According to r2SCAN+rVV10, the magnesium manganese selenide MgMn2Se4 (Fd-3m) (remark: doubtful) has a density of states within about 0.4 eV of the Fermi level of 0.363 states/eV per atom and a spin polarisation near the Fermi level of 83.56 %.
According to r²SCAN, SiGe2N4 (P21/m) (+1% (001) biaxial strain) has an energy relative to the unstrained cell of 2.724 meV/atom and a mean in-plane stress, positive in tension of 3.968 GPa.
At the GGA-PBEsol level, scandium orthoaluminate (R32) shows a theoretical band gap of 4.41 eV.
At the r2SCAN+D3(BJ) level, ordered W0.25Mo0.75S2 (Pmm2) (+0.75% (010) biaxial strain) shows a volume of 18.1 Å³/atom.
According to HSE06@PBE, TaSbO5 (Cmmm) (at p = 5 GPa) has a theoretical band gap of 2.31 eV.
According to r²SCAN, aluminium nitride (F-43m) has a volume of 10.4 Å³/atom. Measurements on AlN (P63mc) find a volume of 10.43 Å³/atom (diffraction).
According to r²SCAN, the hafnium titanium molybdenum silicide Hf2TiMoSi4 (Pm) (+2% (001) biaxial strain) has a longest distance from Mo to its first shell of neighbours of 2.756 Å and a strain normal to the (001) plane of -1.868 %.
At the LDA level, caesium auride (Pm-3m) (-0.75% axial strain in the [111] direction) (remark: doubtful) shows a static dielectric constant of 9.9.
According to GGA-PBE, cubic SrHfO3 (Pm-3m) has a lowest optical phonon at the zone centre (negative if imaginary) of -37.61 cm⁻¹.
According to GGA-PBEsol, perovskite magnesium metagermanate has a lattice constant a of 5.143 Å, a lattice constant b of 7.251 Å, a lattice constant c of 4.963 Å, a density of 5.202 g/cm³, a mean distance to the nearest neighbour of 1.926 Å and a shortest distance from Mg to its first shell of neighbours of 2.036 Å. Measurements on MgGeO3 (ilmenite, R-3) find a density of 4.97 g/cm³.
At the PBE+D3 level, zinc-blende indium monoarsenide (F-43m) (uniaxial [001] strain of +2%, laterally clamped) shows an energy relative to the unstrained cell of 1.228 meV/atom and a uniaxial stress, positive in tension of 1.464 GPa.
At the LDA level, Hf6AlSiC4 (P-6m2) shows a density of states within about 0.4 eV of the Fermi level of 0.267 states/eV per atom.
According to GGA-PBEsol, Ag7Mg intermetallic (P-6m2) has a density of states within about 0.2 eV of the Fermi level of 0.315 states/eV per atom.
At the RPBE+D3 level, AlBNP (P-6m2) (+2% uniaxial strain along [11-20]) shows an energy relative to the unstrained cell of 6.398 meV/atom and a uniaxial stress, positive in tension of 7.130 GPa.
At the MACE-MPA-0 (machine-learned potential) level, In4N3As (Amm2) shows a volume of 18.9 Å³/atom.
At the GGA-PBE level, cubic titanium(II) hydride (remark: doubtful: the cell is unstable against strain in DFT) shows an elastic constant C11 of 122.4 GPa, an elastic constant C12 of 154.4 GPa and an elastic constant C44 of -15.89 GPa.
At the LDA level, SbVS4 (P3m1) (-3% (0001) biaxial strain) shows a theoretical band gap of 0.00 eV.
According to rev-vdW-DF2, ordered PdSe1.5S0.5 (P21) ((001) plane strained biaxially by +1.5%, remaining dimensions unchanged) has a density of states within about 0.4 eV of the Fermi level of 0.288 states/eV per atom and a mean in-plane stress, positive in tension of 2.912 GPa.
According to r2SCAN+D3(BJ), rock-salt barium monoselenide (-0.75% (001) biaxial strain) has a theoretical smallest direct gap of 2.491 eV. Measurements on unstrained BaSe (NaCl structure, Fm-3m) find a smallest direct gap of 3.66 eV (2 K, at X).
At the GGA-PBEsol level, the hafnium tin sulfide HfSnS4 (Pc) (remark: doubtful: the gap is so narrow that the bands may be inverted) shows a hole mass (harmonic mean over directions) of 0.542 m_e.
At the rev-vdW-DF2 level, ordered ZrS0.5Se1.5 (P3m1) shows a shear modulus (Hill average) of 24.86 GPa, a Young's modulus (Hill average) of 60.66 GPa, an elastic constant C11 of 120.5 GPa, an elastic constant C12 of 25.28 GPa and an elastic constant C13 of 10.07 GPa.
According to GGA-PBE, the lanthanum ruthenium aluminum oxide La2RuAlO6 (P4/mmm) (remark: without LO-TO splitting) has a highest zone-center phonon of 720 cm-1.
At the GGA-PBE level, the titanium vanadium molybdenum nitride Ti2V3MoN6 (P3m1) shows a lattice constant a of 2.945 Å, a lattice constant c of 14.75 Å, a density of 6.421 g/cm³, a mean distance to the nearest neighbour of 2.080 Å, a shortest distance from V to its first shell of neighbours of 2.032 Å and a longest distance from V to its first shell of neighbours of 2.111 Å.
According to LDA, ordered Mg0.2Hg0.2Zn0.6S (R3m) has a volume of 20.5 Å³/atom.